(001) beta-FeB surface, 6.0 Å thick by DFT (PBE) => average nearest-neighbor distance ⟨d$_{NN}$⟩ 1.897 Å, slab thickness d between the centres of the outermost atoms 4.916 Å, shortest interatomic distance 1.670 Å
Y$_{3}$Ti$_{3}$Al$_{2}$C$_{2}$ (space group Cmm2), zinc-for-aluminum substitution (12-fold site), sublattice concentration 1/6 by DFT (PBE) => ΔE$_{sub}$ 0.51 eV
Al$_{2}$S$_{3}$ (space group R$\bar{3}$c) by WC => elastic stiffness coefficient c$_{44}$ 53.61 GPa, Voigt-Reuss-Hill Poisson ratio ν$_{VRH}$ 0.264, polycrystalline longitudinal sound velocity 7.863 km s⁻¹, polycrystalline transverse sound velocity 4.453 km s⁻¹, Debye temperature (elastic) 568.9 K
MgFe$_{2}$O$_{4}$ (space group Fd$\bar{3}$m) by PBE+U (remark: not the ground state) => largest atomic spin magnetic moment 4.166 μB; vs observed: ordered moment 3.89 μB (spinel, for Fe, Fe3+ on tetrahedral A site, 14 mol% Mg on A sites, neutron diffraction)
(110) NiCuSi surface (space group F$\bar{4}$3m), 9.5 Å thick by DFT (PBE) => work function 4.70 eV
rocksalt SrS (space group Fm$\bar{3}$m), sodium-for-strontium substitution, sublattice concentration 1/16 by r2SCAN meta-GGA => calculated widest gap in the density of states around E$_{F}$ 3.029 eV, calculated gap between the highest occupied and lowest unoccupied levels 0.000 eV; vs observed: undoped SrS (Fm-3m): band gap 4.1 eV
(11$\bar{2}$0) Cs$_{2}$O surface (space group R$\bar{3}$m), 4.3 Å thick by PBE+D3(BJ) => calculated VBM–CBM gap 0.75 eV; vs observed: Cs2O (R-3m): band gap 2.0 eV (n-type)
Nb2AsP (space group Imm2), (100) surface, 8.4 Å film by DFT (PBEsol) => work function 4.65 eV